- HfZr4Cu in P4/mmm, No. 123, lattice fixed to that of HfZr4Ag: LAK D(E) averaged from about 0.2 eV below to about 0.2 eV above EF 1.026 states/eV per atom
- ZnGeAs2 in R3m, No. 160: r²SCAN D(E) averaged from about 0.2 eV below to about 0.2 eV above EF 0.126 states/eV per atom
- ScGaAl in P4/nmm, No. 129: HSE D(E) averaged from about 0.2 eV below to about 0.2 eV above EF 0.505 states/eV per atom
- TiZrNb2Si2 in I4mm: r2SCAN+SOC D(E) averaged from about 0.2 eV below to about 0.2 eV above EF 0.480 states/eV per atom
- Ti2CSb in R-3m, No. 166: LAK D(E) averaged from about 0.2 eV below to about 0.2 eV above EF 0.829 states/eV per atom, mean carrier speed at the Fermi energy 3.981 10⁵ m/s
- SrCa2Zn2Ga2 in R-3m: AM05 D(E) averaged from about 0.2 eV below to about 0.2 eV above EF 0.339 states/eV per atom
- Ti3Cu3SiGe2 in P-62m: DFT-LDA D(E) averaged from about 0.2 eV below to about 0.2 eV above EF 0.729 states/eV per atom
- Ta2V3Mn in R-3m, No. 166: SOGGA D(E) averaged from about 0.2 eV below to about 0.2 eV above EF 0.455 states/eV per atom
- Sc2PdAl6 in P-3m1, No. 164, lattice fixed to that of Y2PdAl6: HISS D(E) averaged from about 0.2 eV below to about 0.2 eV above EF 0.392 states/eV per atom
- hcp Ni, sheared by +4.5% between the [1-100] and [11-20] axes: HSE12 D(E) averaged from about 0.2 eV below to about 0.2 eV above EF 0.277 states/eV per atom, spin polarisation in the vicinity of the Fermi level -20.32 %, maximum spin magnetic moment on a single atom 1.000 Bohr magnetons, E_strain 2.296 meV per atom, τ 0.757 GPa [experimental value: unstrained Ni (fcc, Fm-3m): ordered moment = 0.6 μB (for Ni, 0 K, neutron diffraction)]
- Ti4C5 in I4/m, No. 87: r2SCAN+SOC D(E) averaged from about 0.2 eV below to about 0.2 eV above EF 0.352 states/eV per atom
- Ti2CuPdAl2 in C2/m: HISS D(E) averaged from about 0.2 eV below to about 0.2 eV above EF 0.366 states/eV per atom, spin polarisation in the vicinity of the Fermi level -1.07 %, maximum spin magnetic moment on a single atom 1.377 Bohr magnetons
- Hf2TiN3 in Immm, No. 71: r²SCAN D(E) averaged from about 0.2 eV below to about 0.2 eV above EF 0.375 states/eV per atom
- Ga3NAs2 in P3m1, No. 156, (10-10) biaxial strain, ε = +1.2%: r²SCAN D(E) averaged from about 0.2 eV below to about 0.2 eV above EF 0.082 states/eV per atom, E_strain 2.555 meV per atom, average in-plane normal stress (+ tensile, − compressive) 1.823 GPa
- ScCuSi in P63/mmc, No. 194, (0001) biaxial strain, ε = -1.6%: r2SCAN-L D(E) averaged from about 0.2 eV below to about 0.2 eV above EF 0.439 states/eV per atom, E_strain 5.215 meV per atom, average in-plane normal stress (+ tensile, − compressive) -3.666 GPa
- awaruite (Ni3Fe), -3% strain applied along the [110] axis: PBEsol+SOC D(E) averaged from about 0.2 eV below to about 0.2 eV above EF 0.788 states/eV per atom, maximum spin magnetic moment on a single atom 2.838 Bohr magnetons, highest atom-resolved orbital moment mL in absolute value 0.055 Bohr magnetons [experimental value: unstrained Ni3Fe (Pm-3m): ordered moment = 3 μB (for Fe, ordered alloy, approximate value, neutron scattering)]
- HfTiSe2Te2 in P2/m, No. 10, -2% strain applied along the [010] axis: r2SCAN+D3(BJ) D(E) averaged from about 0.2 eV below to about 0.2 eV above EF 0.217 states/eV per atom, E_strain 2.006 meV per atom, uniaxial stress (+ tensile, − compressive) -1.475 GPa
- Ca3Zn2Ga in P4/mmm, +0.5% biaxial strain in the (100) plane: r2SCAN+SOC D(E) averaged from about 0.2 eV below to about 0.2 eV above EF 0.490 states/eV per atom, E_strain 0.200 meV per atom, average in-plane normal stress (+ tensile, − compressive) 0.351 GPa
- MgScInGa in Pmmm, No. 47: OFR2 D(E) averaged from about 0.2 eV below to about 0.2 eV above EF 0.309 states/eV per atom, mean carrier speed at the Fermi energy 7.632 10⁵ m/s
- DyRuAsO in P4/nmm, No. 129: HSE D(E) averaged from about 0.2 eV below to about 0.2 eV above EF 0.172 states/eV per atom, spin polarisation in the vicinity of the Fermi level -0.98 %, maximum spin magnetic moment on a single atom 4.936 Bohr magnetons [experimental value: DyRuAsO (Pmmn): ordered moment = 7.6 μB (for Dy, give or take 0.1, at 1.5 K, by neutron diffraction, on a polycrystal)]
- BaInGa3 in I-4m2, No. 119: r2SCAN+rVV10 D(E) averaged from about 0.2 eV below to about 0.2 eV above EF 0.208 states/eV per atom
- Ta2MoCO2 in Pm, No. 6: vdW-DF3-opt1 D(E) averaged from about 0.2 eV below to about 0.2 eV above EF 0.513 states/eV per atom
- Sr2Au in Pnnm, No. 58, +2.4% equibiaxial strain in (010), other strain components zero: GGA-PBEsol D(E) averaged from about 0.2 eV below to about 0.2 eV above EF 0.586 states/eV per atom, E_strain 6.638 meV per atom, average in-plane normal stress (+ tensile, − compressive) 1.016 GPa
- ScCu4Cd in F-43m, +1.2% biaxial strain in the (110) plane: r²SCAN D(E) averaged from about 0.2 eV below to about 0.2 eV above EF 0.470 states/eV per atom, E_strain 2.971 meV per atom, average in-plane normal stress (+ tensile, − compressive) 2.704 GPa
- Mg2GeSn in I4/mmm: SCAN+rVV10 D(E) averaged from about 0.2 eV below to about 0.2 eV above EF 0.389 states/eV per atom, mean carrier speed at the Fermi energy 12.25 10⁵ m/s
- Sr2Cu2GeSi in P4mm, No. 99: HISS D(E) averaged from about 0.2 eV below to about 0.2 eV above EF 0.382 states/eV per atom
- Sc2RuGa in P4/mmm, No. 123, at 1.5 GPa: r²SCAN D(E) averaged from about 0.2 eV below to about 0.2 eV above EF 0.377 states/eV per atom, mean carrier speed at the Fermi energy 5.496 10⁵ m/s
- SrNiSn3 in I4mm, No. 107: HISS+SOC D(E) averaged from about 0.2 eV below to about 0.2 eV above EF 0.260 states/eV per atom
- TiMo2Mn in F-43m, on the lattice of WMo2Mn: HSE D(E) averaged from about 0.2 eV below to about 0.2 eV above EF 0.772 states/eV per atom, mean carrier speed at the Fermi energy 4.354 10⁵ m/s
- SrAg5 in P6/mmm, No. 191, (11-20) biaxial strain, ε = +1.5%: LAK D(E) averaged from about 0.2 eV below to about 0.2 eV above EF 0.398 states/eV per atom
- TiMo7 in P4/mmm, No. 123, (001) biaxial strain, ε = -3%: r2SCAN+rVV10 D(E) averaged from about 0.2 eV below to about 0.2 eV above EF 0.486 states/eV per atom, E_strain 47.76 meV per atom, average in-plane normal stress (+ tensile, − compressive) -17.22 GPa
- Sc2AlGa in P4/mmm, on the lattice of Sc2ZnGa: r2SCAN+rVV10 D(E) averaged from about 0.2 eV below to about 0.2 eV above EF 0.379 states/eV per atom, mean carrier speed at the Fermi energy 4.308 10⁵ m/s